{"compound": "Hg4BeS4Te", "space_group": "Imm2", "method": "DFT (PBEsol)", "average DOS within approximately ±0.2 eV of the Fermi level [states/eV per atom]": 0.093}
{"compound": "K4Na2PBi", "space_group": "P-6m2", "method": "HISS", "frequency of the lowest Γ-point optical mode (negative values denote imaginary frequencies) [cm-1]": 49.20}
{"compound": "MnCdTe2", "space_group": "P-4m2", "method": "PET-OMat-S (machine-learned potential)", "atomic volume [A^3/atom]": 34.0}
{"compound": "KGdTe2", "space_group": "R-3m", "method": "DFT (PBEsol)", "remark": "without LO-TO splitting", "ω_max(Γ) [cm-1]": 145}
{"compound": "BaSrIn4O8", "space_group": "Pm", "method": "DFT (PBEsol)", "reciprocal of the direction-averaged inverse hole effective mass [m_e]": 1.454, "Hill-averaged shear modulus G_H [GPa]": 42.74, "Young's modulus E in the Hill approximation [GPa]": 113.3, "highest Γ-point phonon frequency of the simulation cell [cm-1]": 550.6, "ΔH_mix relative to BaIn2O4 (P21/m) and SrIn2O4 (P21/m) [meV atom⁻¹]": 5.524, "ν (Hill average)": 0.326}
{"compound": "SrPtO3", "space_group": "P6322", "method": "AM05", "remark": "doubtful", "electron band mass [m_e]": 1.64}
{"compound": "Hg3SSe2", "space_group": "Cmc21", "method": "PET-OMat-S+D3(BJ) (machine-learned potential)", "formation energy per atom [eV atom⁻¹]": -0.16}
{"compound": "Mg2ZnS3", "space_group": "Cc", "method": "DFT (PBEsol)", "frequency of the lowest Γ-point optical mode (negative values denote imaginary frequencies) [cm-1]": 72.64, "average high-frequency dielectric constant": 4.704, "isotropically averaged refractive index n(λ → ∞)": 2.169}
{"compound": "Nb2RuN", "space_group": "P-6m2", "method": "MS-PBEl", "atomic volume [A^3/atom]": 13.5}
{"compound": "Bi4Se3O4", "space_group": "Amm2", "method": "HLE16", "electron band mass [m_e]": 0.56}
{"compound": "pyrite-type SnO2", "space_group": "Pa-3", "method": "LAK", "atomic volume [A^3/atom]": 11.3, "experiment": "SnO2 (P42/mnm): volume = 11.97 Å³/atom (diffraction)"}
{"compound": "Ca4N2ClI", "space_group": "R-3m", "method": "DFT (r2SCAN)", "frequency of the lowest Γ-point optical mode (negative values denote imaginary frequencies) [cm-1]": 64.52}